Simulation summary

crystal & space group & system & functional & remark & result & experiment \\
\hline
fluorite-type CoSi$_{2}$ & - & - & DFT (PBE) & - & mean density of states in a window of roughly ±0.2 eV centred on E$_{F}$ 0.339 states/eV per atom; mean magnitude of the group velocity on the Fermi surface 7.505 10⁵ m/s & - \\
trigonal Al$_{3}$AsIn$_{3}$P$_{5}$ & P3m1 & - & DFT (PBEsol) & - & formation enthalpy -0.34 eV per atom & - \\
trigonal HgSe$_{2}$Zn & P3m1 & - & DFT (PBE) & - & formation enthalpy -0.44 eV per atom & - \\
orthorhombic tridymite (SiO2) & C2221 & +2% uniaxial strain along [001], other dimensions held & non-SCC DFTB (tight binding) & - & strain energy per atom 0.971 meV/atom; uniaxial tensile stress (negative in compression) 1.089 GPa & - \\
AgInAsCl & P3m1 & - & GW (G₀W₀@PBE) & - & calculated lowest direct band-gap energy E$_{dir}$ 0.868 eV & - \\
orthorhombic CSi & Imm2 & lattice fixed to that of GeC & DFT (LDA) & doubtful & mean density of states in a window of roughly ±0.2 eV centred on E$_{F}$ 0.196 states/eV per atom & - \\
rhombohedral SSeSn$_{2}$ & R$\bar{3}$m & (11$\bar{2}$0) in-plane biaxial strain of -1% & PET-OMat-S (machine-learned potential) & without LO-TO splitting & highest Γ-point phonon frequency 173 cm-1 & - \\
Bi2S3 & Pnma & - & DFT (LDA) & - & m$_{e}$* 0.41 mₑ & electron mass = 0.76 m_e (polycrystal, 3.4e+19 carriers per cm³, 295 K) \\
tetragonal AlLa$_{2}$O$_{6}$Ru & P4/mmm & - & DFT (PBEsol) & - & total magnetic moment per atom 0.05 μB/atom & - \\
monoclinic C$_{3}$GeSi$_{3}$Sn & Pm & (010) in-plane biaxial strain of -1.6% & PET-OMat-S (machine-learned potential) & - & strain energy per atom 6.285 meV/atom; ⟨σ$_{∥}$⟩ (tension positive) -4.757 GPa & - \\
hexagonal Al$_{3}$C$_{3}$Sc & P6$_{3}$/mmc & uniaxial strain ∥ [0001]: -0.5% & DFT (PBEsol) & - & strain energy per atom 0.284 meV/atom; uniaxial tensile stress (negative in compression) -1.504 GPa & - \\
trigonal Cr$_{2}$MoN$_{4}$W & P3m1 & - & DFT (r2SCAN) & doubtful: it includes the strain energy of another functional's geometry & formation enthalpy -0.44 eV per atom & - \\
trigonal Si$_{5}$Sn$_{3}$ & P3m1 & - & PET-OMAD-S (machine-learned potential) & - & lowest optical-branch frequency at the BZ center (negative for an imaginary mode) 36.82 cm-1 & - \\
tetragonal Ba$_{2}$NbO$_{6}$Sn & P4/mmm & (110) in-plane biaxial strain of -0.8% & DFT (PBE) & - & (110) out-of-plane strain 0.475 % & - \\
In4PAs3 & P-43m & +1.6% uniaxial strain along [111] & DFT (LDA) & - & lowest optical-branch frequency at the BZ center (negative for an imaginary mode) 53.33 cm-1 & - \\
trigonal HgN$_{2}$Si & P3m1 & (11$\bar{2}$0) in-plane biaxial strain of +2.4% & DFT (PBEsol) & - & calculated band gap 0.00 eV & - \\